AM05 run on Ag3PS4 (#31), molybdenum on the phosphorus site (Mo_P), 1 in 4 finished: total spin magnetic moment of the cell = 0.997 μB, maximum local spin moment = 0.644 μB
hybrid DFT (HSE06) run on cubic MgO2 finished: calculated width of the largest electronic gap close to EF = 6.300 eV, calculated HOMO-LUMO gap = 6.300 eV; vs measured: MgO2 (Pa-3): optical gap 4.41 eV (nanostructure, UV-Vis absorption)
SCAN+rVV10 run on ZrNiCuSi2 (I-4m2), (100) surface, 5.6 Å film finished: density of states within about 0.2 eV of the Fermi energy = 0.876 states/eV per atom
DFT (r2SCAN) run on La3PSe2(001) (#71), 12.8 Å film finished: density of states within about 0.2 eV of the Fermi energy = 0.479 states/eV per atom
r2SCAN+rVV10 run on Fe2Co (#139) finished: net magnetization = 2.48 μB per atom
OFR2 run on Zr5Zn2Sn (#69), neutral vacancy on the tin sublattice (V_Sn), 32-atom cell, from the pure elements (remark: doubtful: it includes the strain energy of another functional's geometry) finished: energy of formation = 3.89 eV
DFT-PBEsol run on BaAuO2 (P63/mmc), F substituting for O, 1 in 16 finished: density of states within about 0.4 eV of the Fermi energy = 1.016 states/eV per atom
MS-B86bl run on ZrTiSn, (001)-oriented film, about 8 Å thick (on the ordered crystal's own axes), with Ga for the outermost Sn finished: electron work function = 3.19 eV
DFT (r2SCAN) run on Zr2GaSb3 (#115), tin on the gallium site (Sn_Ga), 1 in 4 finished: substitutional energy = 0.43 eV
DFT (r2SCAN) run on VO2 (#12) finished: net magnetization = 0.33 μB per atom
SCAN+rVV10 run on BeZn3Te3S (#160) (remark: doubtful: the cell isn't fully relaxed) finished: CBM effective mass = 0.25 m₀
vdW-DF3-opt2 run on KNa2P(010) (#59), 16.0 Å film finished: ionization energy = 2.88 eV
PBEsol+DMFT run on ScFe4As2 (P42/mnm), (100) surface, 10.4 Å film finished: maximum long-time d-shell magnetic moment in the paramagnetic phase = 2.289 μB, largest equal-time local magnetic moment of any d shell = 2.598 μB
r2SCAN+D4 run on SrZn2Al5 (Immm), (010) surface, 14.6 Å film finished: specific surface energy = 1.02 J/m2
optB86b-vdW run on Y3PdAg2(110) (#123), 7.5 Å film (remark: doubtful: it includes the strain energy of another functional's geometry) finished: specific surface energy = 1.21 J/m2
r2SCAN+rVV10 run on InSbSe (#8) (remark: doubtful: it includes the strain energy of another functional's geometry) finished: enthalpy of formation = -0.40 eV/atom
DFT-PBEsol run on RhSbO4 (P21/c) finished: polycrystalline shear wave velocity = 3.703 km s⁻¹, Debye temperature (elastic) = 550.2 K
hybrid DFT (HSE06) run on TaMnPt2(100) (#139), 5.8 Å film finished: calculated E_gap = 0.00 eV
DFT (r2SCAN) run on Ga4AlBAs4Sb2 (#8) finished: enthalpy of formation = -0.26 eV/atom
rMS-RPBEl run on ScTiIrNi (#216) (remark: doubtful: it includes the strain energy of another functional's geometry) finished: enthalpy of formation = -0.66 eV/atom
DFT (r2SCAN) run on Mn2CoAl2B2(100) (#65), 4.3 Å film finished: density of states within about 0.2 eV of the Fermi energy = 0.379 states/eV per atom, spin polarisation near the Fermi level = 14.65 %, maximum local spin moment = 3.264 μB
SevenNet-0 (machine-learned potential) run on Pt7Ni4 (#2) finished: enthalpy of formation = -0.06 eV/atom
hybrid DFT (HSE06) run on arsenopyrite-type FeAsSe(010), 5.8 Å film finished: calculated E_gap = 0.67 eV; vs measured: bulk FeAsSe (arsenopyrite type, P21/c): band gap 0.6 eV (ceramic, thermal gap, from resistivity at 600-900 K, resistivity vs temperature)
hybrid DFT (HSE06) run on TiCu2 (Cmcm), (100) surface, 7.9 Å film (remark: doubtful: it includes the strain energy of another functional's geometry) finished: specific surface energy = 2.18 J/m2